Simulation summary

When monoclinic C15H12O4 (space group P2_1) is calculated with r2SCAN+rVV10 shifted to the HSE06 gap, the refractive index at long wavelengths is 1.86, the electronic permittivity is 3.44, the refractive index at 589 nm is 1.96, the birefringence at long wavelengths is 0.167, the birefringence at 589 nm is 0.179 and the Abbe number is 7.3.
When hexagonal Th6TcPb2 (space group P-62m) is calculated with r2SCAN, the electrons per atom (filled shells, Pb 6s) is 1.4, the band centre from the Fermi level (filled shells, Pb 6s) is -8.75 eV, the electrons per atom (filled shells, Pb 6p) is 2.7 and the band centre from the Fermi level (filled shells, Pb 6p) is -2.09 eV.
When tetragonal BaRu2Ga2C (space group P4/mmm) is calculated with r2SCAN, the volume is 17.4 Å³ per atom.
As measured, AuAl (β) has a formation enthalpy of -77.4 kJ/mol. When orthorhombic AuAl (space group Pnma) is calculated with r2SCAN, the formation energy is -0.40 eV per atom.
We ran r2SCAN on monoclinic Sr6Ge2N (space group P2_1/c) and found that its field gradient Vzz (Ge) is 3.50 ×10²¹ V/m², its field gradient's asymmetry (Ge) is 0.86, its quadrupole coupling size (Ge) is 16.6 MHz, its highest NQR line (Ge) is 2.59 MHz, its field gradient Vzz (N) is -0.82 ×10²¹ V/m² and its field gradient's asymmetry (N) is 0.70.
We ran r2SCAN on monoclinic Ba3BiO6 (space group P2_1/c) and found that its mean Bader basin volume (Ba) is 24.4 Å³, its mean Bader basin volume (Bi) is 12.6 Å³ and its mean Bader basin volume (O) is 16.3 Å³.
In experiments on Cd0.5Zn0.5S0.5Se0.5 (wurtzite, P63mc), the band gap is 2.43 eV (film, 300 K, optical transmission). We ran GW (G0W0 from r2SCAN) on trigonal CdZnSeS (space group P3m1) and found that its computed band gap is 2.54 eV.
We ran r2SCAN on tetragonal La2Pd3AgSn4 (space group P-4m2) and found that its interband ε2 (0.5 eV) is 42, its interband ε2 (0.75 eV) is 33, its interband ε2 (1 eV) is 20, its interband ε2 (1.25 eV) is 17, its interband ε2 (1.5 eV) is 15 and its interband ε2 (2 eV) is 15.
We ran r2SCAN on monoclinic GaAl(PO4)2 (space group C2) and found that its electrons per atom (filled shells, P 3p) is 1.0, its band centre from the valence band top (filled shells, P 3p) is -4.98 eV, its electrons per atom (filled shells, O 2p) is 5.1 and its band centre from the valence band top (filled shells, O 2p) is -2.56 eV.
When cubic Mg2CoO4 (space group Fd-3m) is calculated with r2SCAN+U, the computed least direct gap is 1.38 eV.
We ran HSE06 on trigonal Ca3Mn2Cu2P4 (space group P-3m1) and found that its computed band gap is 0.46 eV.
We ran r2SCAN on orthorhombic Sr3Ga3Si2 (space group Cmcm) and found that its wavelength (dip in reflectance) is 740 nm and its reflectance (dip in reflectance) is 43 %.
We ran r2SCAN+rVV10 on Td-NbIrTe4 and found that its resistivity times mean free path along worst axis is 323 ×10⁻¹⁶ Ω m².
We ran r2SCAN on LiSr4Si4N8F (space group P4nc) and found that its formation energy is -1.61 eV per atom.
We ran r2SCAN on orthorhombic Dy2Rh3Ge5 (space group Ibam) and found that its elastic constant (C11) is 210 GPa, its elastic constant (C12) is 120 GPa, its elastic constant (C13) is 101 GPa, its elastic constant (C22) is 218 GPa, its elastic constant (C23) is 111 GPa and its elastic constant (C33) is 168 GPa.
We ran r2SCAN+rVV10 on monoclinic CsRb3In2I6 (space group C2/m) and found that its mean Bader charge (Cs) is 0.80 e, its mean Bader charge (Rb) is 0.82 e, its mean Bader charge (In) is 0.65 e and its mean Bader charge (I) is -0.76 e.
We ran r2SCAN+U+rVV10 on TlBaFe2Br8 (space group P1) and found that its energy above hull is 59 meV/atom, its density is 4.36 g/cm³ and its formation energy with spin-orbit coupling is -1.162 eV/atom.
When monoclinic Li3Rh2NpSe6 (space group C2/m) is calculated with r2SCAN, the nearest neighbours (Rh–Se) is 2.54 Å, the nearest neighbours (Li–Se) is 2.57 Å and the nearest neighbours (Np–Se) is 2.86 Å.
We ran r2SCAN on Li3Mg2SbS6 (space group C2/m) and found that its nearest neighbours (Sb–S) is 2.50 Å, its nearest neighbours (Li–S) is 2.54 Å and its nearest neighbours (Mg–S) is 2.60 Å.
We ran r2SCAN on LaCu4P2 (space group R-3m) and found that its unscreened plasma energy of free electrons is 3.80 eV, its least unscreened plasma energy over polarisations is 3.44 eV, its lowest plasmon is 15.65 eV, its interband onset is 0.61 eV, its sunlight absorbed by an opaque piece is 53 % and its daylight through a 10 nm film is 26 %.
We ran r2SCAN+U shifted to the HSE06 gap on monoclinic ZnFeSi2O6 (space group C2/c) and found that its onset of direct absorption at 1 per μm is 5.32 eV, its computed onset above band gap is 2.14 eV, its onset of direct absorption at 10 per μm is 6.37 eV, its direct absorption at 589 nm is 0.00 per μm and its efficiency of an ideal solar cell 0.5 μm thick by direct absorption is 0.0 %.
We ran r2SCAN shifted to the HSE06 gap on CuTi(PO4)2 (space group P21/m) and found that its onset of direct absorption at 1 per μm is 4.10 eV, its computed onset above band gap is 0.03 eV, its onset of direct absorption at 10 per μm is 4.13 eV, its direct absorption at 589 nm is 0.00 per μm and its efficiency of an ideal solar cell 0.5 μm thick by direct absorption is 0.0 %.
When rhombohedral TmNpO4 (space group R-3m) is calculated with r2SCAN, the site moments without 4f moments (Np) is 1.81 μB.
We ran r2SCAN+U shifted to the HSE06 gap on monoclinic GaCrF4 (space group C2/c) and found that its refractive index at long wavelengths is 1.82, its electronic permittivity is 3.31, its refractive index at 589 nm is 1.89, its birefringence at long wavelengths is 0.007, its birefringence at 589 nm is 0.025 and its onset of direct absorption at 1 per μm is 3.10 eV.